1. KSbS₂ (C2/c): HSE06 hybrid DFT calculated minimum vertical gap between the valence and conduction bands 2.33 eV; vs measured: band gap 1.67 eV (polycrystal, 300 K, database entry flagged as not calculated)
2. BaPr₂ZnS₅ (I4/mcm): HSE06 hybrid DFT (remark: 4f levels left out) calculated minimum vertical gap between the valence and conduction bands 2.09 eV, calculated band gap in the presence of spin-orbit coupling 2.09 eV
3. SrB₂S₄ (R3̄): HSE06 hybrid DFT calculated minimum vertical gap between the valence and conduction bands 3.94 eV, calculated band gap in the presence of spin-orbit coupling 3.94 eV
4. Sc₂S₃ (Fddd): HSE06 hybrid DFT calculated minimum vertical gap between the valence and conduction bands 2.04 eV, calculated density 2.90 g/cm³, energy above the convex hull of competing phases -142 meV atom⁻¹; vs measured: band gap 2.8 eV, density 2.917 g/cm³ (x-ray)
5. MgBeSe₂ (I4̄2d): HSE06 hybrid DFT calculated minimum vertical gap between the valence and conduction bands 3.65 eV, calculated band gap in the presence of spin-orbit coupling 3.52 eV, calculated density 3.72 g/cm³, energy above the convex hull of competing phases 45 meV atom⁻¹
6. orthorhombic LuGaO₃: HSE06 hybrid DFT calculated minimum vertical gap between the valence and conduction bands 5.72 eV, calculated density 9.08 g/cm³, energy above the convex hull of competing phases 48 meV atom⁻¹; vs measured: LuGaO3 (phase not stated): density 8.8 g/cm³
7. CdZn₄Te₄S (I4̄): HSE06 hybrid DFT calculated minimum vertical gap between the valence and conduction bands 2.10 eV, calculated band gap in the presence of spin-orbit coupling 1.84 eV
8. ZnC₆O₃NH₁₄Cl (P1̄): HSE06 hybrid DFT calculated minimum vertical gap between the valence and conduction bands 6.55 eV
9. LiAlMo2O8 (P-1): HSE06 hybrid DFT calculated minimum vertical gap between the valence and conduction bands 5.06 eV
10. ZnNiGe₂O₆ (R3): HSE06 hybrid DFT calculated minimum vertical gap between the valence and conduction bands 4.65 eV, calculated density 6.24 g/cm³, energy above the convex hull of competing phases 45 meV atom⁻¹
11. Ga3SiCN3 (Pmn21): HSE06 hybrid DFT calculated minimum vertical gap between the valence and conduction bands 3.51 eV
12. Bi₃In₅Se₁₂ (Ia3̄d): HSE06 hybrid DFT calculated minimum vertical gap between the valence and conduction bands 1.96 eV
13. Ca5Pb2VBr16 (Cm): HSEsol calculated minimum vertical gap between the valence and conduction bands 3.63 eV, calculated density 3.97 g/cm³, energy above the convex hull of competing phases 18 meV atom⁻¹
14. ordered Ga₀.₂₅Al₀.₇₅N (Pm): r2SCANh calculated minimum vertical gap between the valence and conduction bands 4.95 eV, calculated band gap in the presence of spin-orbit coupling 4.94 eV, calculated density 4.05 g/cm³, energy above the convex hull of competing phases 5 meV atom⁻¹; vs measured: Ga0.25Al0.75N (alloy, wurtzite, P63mc): band gap 5.25 eV (film, 300 K, deep-UV photoluminescence); Ga0.25Al0.75N (alloy, P63mc): band gap 5.2 eV (film, doped, 295 K, photoluminescence)
15. CaPb₃Te₄ (Cmmm): HSE06 hybrid DFT calculated minimum vertical gap between the valence and conduction bands 1.39 eV, calculated band gap in the presence of spin-orbit coupling 0.34 eV
16. Ba₄CaCrSi₈B₄O₂₈ (Fmm2): PBE0 calculated minimum vertical gap between the valence and conduction bands 5.51 eV, calculated density 3.69 g/cm³, energy above the convex hull of competing phases 4 meV atom⁻¹
17. GaSb-I: HSE06 hybrid DFT calculated minimum vertical gap between the valence and conduction bands 0.77 eV, calculated band gap in the presence of spin-orbit coupling 0.53 eV; vs measured: band gap 0.72 eV (sphalerite, at Γ), band gap 0.81 eV (zinc blende, 0 K, temperature-dependent photoluminescence)
18. CuCd₂InSe₄ (I4̄2m): HSE06 hybrid DFT calculated minimum vertical gap between the valence and conduction bands 1.04 eV, calculated band gap in the presence of spin-orbit coupling 0.96 eV, calculated density 5.55 g/cm³, energy above the convex hull of competing phases 8 meV atom⁻¹; vs measured: CuCd2InSe4 (alloy, F-43m): band gap 1.05 eV
19. MgHgS2 (I-42d): HSE06 hybrid DFT calculated minimum vertical gap between the valence and conduction bands 2.31 eV
20. Ag₂CdSiTe₄ (I4̄): HSE06 hybrid DFT calculated minimum vertical gap between the valence and conduction bands 1.48 eV, calculated band gap in the presence of spin-orbit coupling 1.23 eV
21. Ca₁₂Al₁₄O₃₃ (I4̄): HSE06 hybrid DFT calculated minimum vertical gap between the valence and conduction bands 3.17 eV; vs measured: Ca12Al14O33 (C12A7 cage structure, I-43d): optical gap 5.0 eV (approximate value)
22. Cu₂ZnSnSe₂S₂ (C2): HSE06 hybrid DFT calculated minimum vertical gap between the valence and conduction bands 0.88 eV, calculated band gap in the presence of spin-orbit coupling 0.85 eV
23. ordered Sn₀.₅Ge₀.₅O₂ (Cmmm): HSE06 hybrid DFT calculated minimum vertical gap between the valence and conduction bands 3.01 eV, calculated band gap in the presence of spin-orbit coupling 3.01 eV
24. MgTaOsIr (F4̄3m): r2SCAN meta-GGA calculated minimum vertical gap between the valence and conduction bands 0.27 eV